B3PW91 run on CaCdO2 (R-3m) finished: theoretical energy band gap = 3.6 eV; vs experiment: Cd0.5Ca0.5O (alloy, Fm-3m): optical gap = 2.83 eV
LDA (VWN) run on OsRh2Ta (C2/m) finished: theoretical energy band gap = 0.0 eV
DD-r²SCANH+SOC run on Ca4NPTe (Cmcm) finished: theoretical energy band gap = 1.8 eV
DD-RSH-CAM run on CdGeS4Zn (I-4) finished: theoretical energy band gap = 3.5 eV